Calculated properties

| Crystal | Space group | Case | Functional | Result | observed |
|---|---|---|---|---|---|
| Li6Ni2CuN3(11-20) | #148 | - | r2SCAN | ionization energy 2.48 eV | - |
| Sm2CuO4 | Cmce | - | r²SCAN+U | density 7.70 g/cm³ | - |
| zirconium titanate (ZrTiO4) | #13 | - | r2SCAN | bulk modulus 192 GPa | ZrTiO4 (columbite-type (alpha-PbO2), disordered cations, Pbcn): bulk modulus = 144 GPa (ceramic, 300 K, high-pressure x-ray diffraction) |
| MnP-type iron arsenide | #62 | - | r2SCAN | lead of the best altermagnetic order over the best other -51.5 meV per magnetic atom | - |
| ZrSn2Se6 | #139 | - | r²SCAN+rVV10 | net magnetic moment 0.00 μB/atom | - |
| ScNi3H | P63/mmc | - | r2SCAN | shear modulus 79 GPa; Young's modulus 203 GPa | - |
| CuMoO3 | R-3m | - | r²SCAN+U+rVV10 | volume 15.5 Å³/atom | - |
| V3B4(001) | #71 | - | r2SCAN | work function 3.93 eV | - |
| Mn2BN | #194 | double counting: fixed, bands: pbesol, kelvin: 600 | PBEsol+DMFT at 600 K with a fixed double counting, paramagnetic | paramagnet's gap by DMFT 0.0 eV; lasting local moment by DMFT 2.22 μB; largest instantaneous local moment along one axis by DMFT 2.79 μB | - |
| WB6 | #176 | - | r2SCAN | theoretical band gap 0.00 eV | - |
| BaMgVF6 | #162 | - | r²SCAN+U | net magnetic moment 0.00 μB/atom | - |
| Ca5Ni9(10-14) | #160 | - | r2SCAN | surface energy 1.13 J/m2 | - |
| Y2BiO5 | #14 | ISPIN = 1 | r²SCAN+rVV10 | density 6.75 g/cm³; cohesive energy 6.09 eV/atom | - |
| LiMnSBr | #31 | - | r²SCAN+U+rVV10 | volume 23.3 Å³/atom | - |
| Fe2TaSi | #225 | compare: mixture | RPBE against the same mixture relaxed again | energy in RPBE above the mixture of its competing phases 61 meV per atom | - |
| Mn2O(PO4) | #15 | (021) surface | r2SCAN | surface energy 0.89 J/m2 | - |